DFT results

cubic Ni₆FeMn (space group Fm3̄m)
functional: PET-OMat-S (machine-learned potential)
compression modulus: 185 GPa

orthorhombic Ti₂ZrSi₂Ge (space group Cmmm), +0.75% axial strain in the [100] direction
functional: DFT-PBE
atomic volume: 16 Å^3/atom

trigonal GeZn₂O₃ (space group P3m1)
functional: DFT-PBEsol
lowest q = 0 optical phonon frequency ν_opt (minus sign if imaginary): -49.45 1/cm

MgGeNP (space group P3m1), -1% uniaxial strain along [11-20]
functional: DFT-PBEsol
lowest q = 0 optical phonon frequency ν_opt (minus sign if imaginary): 134.8 1/cm
orientationally averaged electronic relative permittivity εr,∞: 8.044
mean long-wavelength refractive index: 2.836

rhombohedral SbFeO₃ (space group R3m)
functional: PBE+U
highest spin moment of any atom: 4.244 Bohr magnetons

monoclinic Al₃Y₂BN₆ (space group Cm)
functional: DFT-r2SCAN
remark: doubtful
effective mass of electrons: 0.54 mₑ

trigonal GaInSb₂ (space group P3m1)
functional: DFT-PBEsol
remark: doubtful
elastic constant C44: 19.59 GPa
Poisson's ratio (Hill): 0.276
Vickers hardness predicted by an empirical model: 3.644 GPa
longitudinal sound velocity vl (polycrystalline): 3.724 km s⁻¹
transverse acoustic velocity vT in polycrystalline form: 2.071 km s⁻¹
ΘD (elastic): 217.2 K

monoclinic PtSnS₄ (space group C2/m), -2% isotropic strain within the (100) plane
functional: PBE+D3(BJ)
effective mass of electrons: 0.42 mₑ

tetragonal WSnO₅ (space group I4mm)
functional: DFT-PBE
remark: doubtful: it includes the strain energy of another functional's geometry
formation energy from the elements: -1.7 eV/atom

TlBiTeSe (space group C2/m)
functional: AM05
compression modulus: 34 GPa

trigonal AlGaAsSb (space group P3m1), +1% isotropic strain within the (0001) plane
functional: PBE+D4
remark: doubtful: the gap is so narrow that the bands may be inverted
effective mass of electrons: 0.13 mₑ

trigonal Hf₂SSeTe₂ (space group P3m1)
functional: revPBE
electronic density of states near the Fermi level (within about 0.2 eV): 0.184 states/eV per atom

tetragonal Al₂BiLaO₆ (space group P4₂/mcm)
functional: DFT-r2SCAN
reciprocal of the direction-averaged inverse hole effective mass: 0.958 mₑ

orthorhombic Fe₃Mn (space group Pmm2), +1.6% isotropic strain within the (010) plane
functional: MEAM (force field)
strain energy: 4.545 meV/atom
mean in-plane stress σ∥ (positive = tensile): 3.695 GPa

tetragonal CoLi₂Se₂ (space group P4̄m2)
functional: DFT-PBEsol
remark: not the ground state
electronic density of states near the Fermi level (within about 0.2 eV): 0.550 states/eV per atom
spin polarisation near the Fermi level: -24.33 %
highest spin moment of any atom: 2.038 Bohr magnetons

rhombohedral K₂ClBr (space group R3̄m), +1% isotropic strain within the (0001) plane
functional: DFT-r2SCAN
out-of-plane strain ε⊥ for the (0001) orientation: -1.087 %

tetragonal TlAgSe₂ (space group I4̄m2)
functional: r2SCAN+D4
formation energy from the elements: 0.0 eV/atom

La2CdPb (space group Amm2)
functional: WC
remark: doubtful: the average over energy may be far from the value at the Fermi level itself, and can even change the other way
electronic density of states near the Fermi level (within about 0.2 eV): 1.382 states/eV per atom

cubic AlLiH₄ (space group P4̄3m), +1.5% isotropic strain within the (110) plane
functional: DFT-PBEsol
strain energy: 0.385 meV/atom
mean in-plane stress σ∥ (positive = tensile): 0.546 GPa

PbSnO3 (space group P4mm)
functional: GW (G0W0@PBEsol)
calculated energy band gap: 2.5 eV
measured: PbSnO3 (Fd-3m): band gap = 2.8 eV (powder, UV-vis diffuse reflectance)

rhombohedral Pb₂SeTe (space group R3̄m)
functional: PBE0@PBE
calculated lowest direct bandgap: 1.303 eV
measured: PbSe0.5Te0.5 (alloy, Fm-3m): band gap = 0.3 eV (300 K, optical gap)

tetragonal HgZn₂SeTe₂ (space group I4̄m2)
functional: DFT-PBEsol
elastic constant C33: 67.44 GPa
elastic constant C44: 28.20 GPa
Poisson's ratio (Hill): 0.323
longitudinal sound velocity vl (polycrystalline): 3.460 km s⁻¹
transverse acoustic velocity vT in polycrystalline form: 1.771 km s⁻¹
ΘD (elastic): 194.4 K

tetragonal In₈CoGd₂ (space group P4/mmm)
functional: PBE+U
calculated band gap on the k-point mesh, which may exceed the true gap (0 if below 0.1 eV): 0.00 eV

wurtzite InAs (space group P6₃mc)
functional: DFT-PBEsol
remark: doubtful
elastic constant C44: 20.47 GPa
Poisson's ratio (Hill): 0.311
Vickers hardness predicted by an empirical model: 3.625 GPa
longitudinal sound velocity vl (polycrystalline): 3.960 km s⁻¹
transverse acoustic velocity vT in polycrystalline form: 2.075 km s⁻¹
ΘD (elastic): 226.9 K
measured: InAs (F-43m): Poisson's ratio = 0.28 (polycrystal), longitudinal speed of sound = 4.35 km/s, transverse speed of sound = 2.35 km/s, Debye temperature = 248 K; InAs (sphalerite, F-43m): Vickers hardness = 3.3 GPa

tetragonal InLiO₂, -1% axial strain in the [001] direction
functional: DFT-PBE
strain energy: 0.243 meV/atom
uniaxial normal stress (compression negative): -0.626 GPa

monoclinic Ru₂Pt₂GeSi₃ (space group Pm), +3% isotropic strain within the (001) plane
functional: DFT-PBEsol
mean in-plane stress σ∥ (positive = tensile): 8.327 GPa

monoclinic SrBa₃O₂I₄ (space group Cm), -1.2% axial strain in the [010] direction
functional: DFT-PBE
unit-cell parameter a: 15.59 Å
unit-cell parameter b: 6.734 Å
unit cell dimension c: 7.857 Å
density: 4.725 g/cm^3
nearest-neighbor distance averaged over all atoms: 2.893 Å
smallest first-neighbour distance of oxygen: 2.389 Å

LiScCoH5 (space group P4/nmm), -1.5% biaxial strain in the (001) plane
functional: DFT-HSE06
remark: doubtful: the step to a band edge, which was taken from another method's bands, may not hold here
calculated energy band gap: 1.4 eV

wurtzite AlAs (space group P6₃mc)
functional: HSE06@PBE
calculated lowest direct bandgap: 2.411 eV
measured: AlAs (F-43m): smallest direct gap = 2.9 eV (300 K)

rhombohedral GaAu₅ (space group R32)
functional: PET-OMat-S (machine-learned potential)
formation energy from the elements: -0.1 eV/atom

CdCoC2O6 (space group R-3)
functional: PBE+U
atomic volume: 11 Å^3/atom

rhombohedral CoCuSeTe (space group R3m)
functional: DFT-PBEsol
density: 8.137 g/cm^3
nearest-neighbor distance averaged over all atoms: 2.478 Å
unit-cell parameter a: 3.602 Å
unit cell dimension c: 17.93 Å
average Co-site bond length (6 nearest neighbors): 2.481 Å